First-principles data

DFT-PBEsol gives Ru3NiPt2Al6 (Cmmm) a mean atomic volume of 13.3 Å3/atom.
DFT-PBEsol gives ordered Zr0.5Ti0.5O2 (C2) a mean atomic volume of 12.8 Å3/atom.
PBE+D3 predicts that InGaAl2SiO8 (Cm) has a mean atomic volume of 10.6 Å3/atom.
DFT-PBE predicts that trigonal YOF has a mean atomic volume of 13.5 Å3/atom. Measurements on YOF (R-3m) find a volume of 13.10 Å³/atom (diffraction).
SevenNet-l3i5 (machine-learned potential) predicts that Hf2CN (C2/m) has a mean atomic volume of 12.2 Å3/atom.
PET-OMat-S (machine-learned potential) predicts that KInS2 (R-3m) has a mean atomic volume of 24.7 Å3/atom. Experimentally, KInS2 (C2/c) has a volume of 27.91 Å³/atom (diffraction).
DFT (LDA) gives Sr2RuSnO6 (I4/m) (remark: not the ground state) a mean atomic volume of 12.2 Å3/atom.
PET-OMat-S (machine-learned potential) predicts that Ta2WMo3C3N3 (P31m) has a mean atomic volume of 10.4 Å3/atom.
r2SCAN+D3(BJ)-ATM predicts that TiNbGeSi3 (C222) has a mean atomic volume of 14.5 Å3/atom.
DFT-PBE predicts that Sn3Ge6Se4S2Te3 (Cm) has a mean atomic volume of 26.4 Å3/atom.
PET-OMAD-S+D3(BJ) (machine-learned potential) gives MoSSe (Cm) a mean atomic volume of 17.4 Å3/atom.
DFT-PBE gives Cu3TeS3Cl (R3m) a mean atomic volume of 20.7 Å3/atom. Measurements on it find a volume of 20.25 Å³/atom (diffraction).